{"formula": "W2SO5", "sg": "P4mm", "case": "+1.5% biaxial strain in the (110) plane", "xc": "HSE06 hybrid DFT", "calculated Eg (direct) [eV]": 1.842, "E_strain [meV per atom]": 4.624, "average in-plane stress (tensile positive) [GPa]": 2.505}
{"formula": "Ca2ScBiO6", "sg": "R-3, no. 148", "xc": "DD-RSH-CAM", "calculated Eg (direct) [eV]": 5.300}
{"formula": "Cs2AgRhCl6", "sg": "Fm-3m", "xc": "rSCAN", "calculated Eg (direct) [eV]": 0.949}
{"formula": "Ba2SrAs2", "sg": "P-3m1, no. 164", "case": "-1.5% (0001) biaxial strain", "xc": "HSE06 hybrid DFT", "calculated Eg (direct) [eV]": 1.393, "E_strain [meV per atom]": 2.634, "average in-plane stress (tensile positive) [GPa]": -0.730}
{"formula": "Li2TiN2", "sg": "P-3m1, no. 164", "xc": "DD-RSH-CAM", "calculated Eg (direct) [eV]": 2.914}
{"formula": "RbSe", "sg": "Immm", "case": "on the lattice of KSe", "xc": "GW (G0W0@PBEsol)", "calculated Eg (direct) [eV]": 3.389}
{"formula": "AlB6N4P3", "sg": "R3m, no. 160", "case": "+3% (0001) biaxial strain", "xc": "AM05", "calculated Eg (direct) [eV]": 0.843}
{"formula": "BaCa2I6", "sg": "R-3m, no. 166", "xc": "r2SCAN meta-GGA", "calculated Eg (direct) [eV]": 4.005}
{"formula": "Sr3PbTe4", "sg": "Pmmm, no. 47", "xc": "r2SCAN meta-GGA", "calculated Eg (direct) [eV]": 1.978}
{"formula": "alpha-CaF2", "case": "+2.25% [001]/[110] shear strain", "experiment": "unstrained CaF2 (Fm-3m): smallest direct gap 12.1 eV (far-UV reflectance)", "xc": "HSEsol", "calculated Eg (direct) [eV]": 9.560}
{"formula": "Ca3Se2Te", "sg": "P-3m1, no. 164", "xc": "SOGGA", "calculated Eg (direct) [eV]": 2.156}
{"formula": "HgSc2Se4", "sg": "P-42m, no. 111", "case": "cell parameters taken from HgGa2Se4", "xc": "HSE06 hybrid DFT", "calculated Eg (direct) [eV]": 1.793}